First-principles data

Task: estimate the revTPSS result for WB$_{4}$ (tungsten tetraboride) [P6$_{3}$/mmc].
Answer: volume 8.2 Å³/atom

Task: estimate the r2SCAN+D3, with HSE06's ε∞ result for HoFeO$_{3}$ (holmium ferrite) [Pnma].
Answer: static permittivity 27.2

Q: What does revPBE+D3 give for CdCl2-type cobaltous chloride (remark: D3 may have made this false)?
A: The static permittivity is 8.4.

Task: estimate the rev-vdW-DF2 result for KBH$_{4}$ (potassium tetrahydridoborate) [P4$_{2}$/nmc].
Answer: lattice constant a 4.656 Å and lattice constant c 6.523 Å
Experiment gives it a = 4.684, c = 6.571 Å (diffraction).

Task: estimate the revPBE+D3 result for bismuthinite (bismuth sulphide) [Pnma].
Answer: lattice constant a 10.999 Å, lattice constant b 3.957 Å and lattice constant c 10.863 Å
Experimentally, Bi2S3 (Pnma) has a = 11.322 Å (powder X-ray diffraction, on the paper's own axes).

Task: estimate the LAK result for CoFe$_{2}$O$_{4}$ (cobalt ferrite) [Imma].
Answer: volume 10.7 Å³/atom

Q: What does DFT (PBEsol) give for cubic zirconium tungstate [P2$_{1}$3]?
A: The lattice constant a is 9.204 Å.
Experiment gives it a = 9.158 Å (cubic).

Task: estimate the PBE+D3 result for KV$_{4}$O$_{10}$ [Cmcm].
Answer: spin moment of V 0.18 μB

Q: What does optB86b-vdW give for cubic silicon diarsenide?
A: The energy of formation is 0.03 eV/atom.
In the lab, SiAs2 (Pbam) shows a formation enthalpy of -11.1 kJ/mol, or -0.03835 eV/atom (298 K, direct synthesis drop calorimetry).

Task: estimate the PBE+U result for TlCr5Se8 [C2/m].
Answer: lattice constant a 19.311 Å, lattice constant b 3.732 Å, lattice constant c 9.179 Å and cell angle β 105.62 degrees
When it is measured, a = 18.699, b = 3.594, c = 8.942 Å (diffraction, on the paper's own axes).

Q: What does RPBE give for 1T-zirconium disulphide [P$\bar{3}$m1] (remark: it relaxed far from the starting structure)?
A: The computed band gap is 1.28 eV.
In the lab, ZrS2 (P-3m1) shows a band gap of 1.7 eV.

Task: estimate the vdW-DF3-opt2 result for Hg$_{3}$Se$_{2}$Br$_{2}$ [C2/m].
Answer: computed least direct gap 1.20 eV
Experimentally, Hg3Se2Br2 (C2/m) has a band gap of 2.22 eV (direct).

Q: What does BLYP give for Ca$_{5}$(BO$_{3}$)$_{3}$F [Cm]?
A: The volume is 13.2 Å³/atom.
As measured, it has a volume of 12.59 Å³/atom (diffraction).

Q: What does revTPSS give for NdB$_{6}$ (neodymium hexaboride) [Pm$\bar{3}$m]?
A: The energy of formation is -0.51 eV/atom.
As measured, NdB6 (Pm-3m) has a formation enthalpy of -327 kJ/mol (at 298 K).

Task: estimate the B3LYP result for CrF3 [R-3c].
Answer: lattice constant a 5.196 Å and lattice constant c 13.253 Å
In the lab, it shows a = 4.98, c = 13.22 Å (trigonal).

Task: estimate the r2SCAN+D4 result for LiBa$_{4}$Ga$_{5}$Se$_{12}$ [P$\bar{4}$2$_{1}$c].
Answer: lattice constant a 13.641 Å and lattice constant c 6.532 Å
In the lab, it shows a = 13.591, c = 6.515 Å (93 K, diffraction).